First-principles data

At the r²SCAN+rVV10 level, HfSnPtS6 [P-31m] shows a mean atomic volume of 21.9 Å3/atom.

According to PET-OMat-S (machine-learned potential), FeCoNi3 [Cmcm] has a mean atomic volume of 11.0 Å3/atom.

At the SOGGA11 level, ScFeGe [I4/mmm] (AFM stacking of FM (001) layers) (remark: doubtful: the cell isn't fully relaxed) shows a mean atomic volume of 17.1 Å3/atom.

According to GGA-PBEsol, CoGeO3 [R32] (no spin) has a mean atomic volume of 9.4 Å3/atom. Experiment gives CoGeO3 (C2/c) a volume of 11.11 Å³/atom (diffraction).

According to r²SCAN, Ga6AlN2As5 [Cm] has a mean atomic volume of 18.9 Å3/atom.

At the GGA-PBEsol level, Au8InSn2 [C2/m] shows a mean atomic volume of 18.6 Å3/atom.

At the r²SCAN level, MgHgZn3Se5 [Imm2] shows a mean atomic volume of 24.7 Å3/atom.

At the rVV10 level, C8H8BrNSe2 [P2_1] shows a mean atomic volume of 12.7 Å3/atom.

According to PET-OMAD-S+D3(BJ) (machine-learned potential), C32H16O6 [P21/c] (at 2 GPa) has a mean atomic volume of 8.8 Å3/atom. As measured, C32H16O6 (P21/c) at ambient pressure has a volume of 10.56 Å³/atom (diffraction).

According to LDA, TiSe (titanium(II) selenide) [Pnma] (biaxially strained by -3.6% in the (001) plane) has a mean atomic volume of 15.8 Å3/atom. Measurements on unstrained TiSe (Pnma) find a volume of 17.56 Å³/atom (diffraction).

According to r²SCAN, Pb2MgSeTe2 [I4/mmm] has a mean atomic volume of 31.2 Å3/atom.

According to r²SCAN, SnHg3S4 [P-43m] (biaxially strained by +1% in the (001) plane) has a mean atomic volume of 27.9 Å3/atom.

At the MACE-MPA-0 (machine-learned potential) level, Nb5Se4 [I4/m] (+3% biaxial strain in the (110) plane) shows a mean atomic volume of 19.7 Å3/atom.

At the r²SCAN+rVV10 level, HNiS2 [Pmn21] shows a mean atomic volume of 14.3 Å3/atom.

At the r²SCAN level, ordered Mg0.5Zn0.5Bi2Se4 [R3m] shows a mean atomic volume of 29.3 Å3/atom.

According to HSE06, Ta5CN4 [R-3m] has a mean atomic volume of 10.7 Å3/atom.

At the HSE06+D3 level, LuScH2Br4 [P-62m] shows a mean atomic volume of 20.8 Å3/atom.

At the r²SCAN level, Rh4CuAl3 [Pmmm] shows a mean atomic volume of 13.1 Å3/atom.

According to GGA-PBEsol, ordered Hf0.5Ti0.5Rh3In2 [Amm2] has a mean atomic volume of 16.0 Å3/atom.

According to SevenNet-0 (machine-learned potential), BC2V6 [R-3] (-1% biaxial strain in the (0001) plane) has a mean atomic volume of 11.0 Å3/atom.

At the GGA-PBEsol level, W2Ru4IrPt [C2] (ordered variant in C2) shows a mean atomic volume of 14.1 Å3/atom.

According to rev-vdW-DF2, GeSe3 [P2_1/m] (biaxially strained by +0.8% in the (001) plane) has a mean atomic volume of 25.0 Å3/atom.

According to PET-OMat-S (machine-learned potential), TiVO3 [Pm-3m] (remark: not the ground state) has a mean atomic volume of 11.1 Å3/atom.

According to rev-vdW-DF2, CrS2 (chromium disulfide) [I-42d] has a mean atomic volume of 21.3 Å3/atom.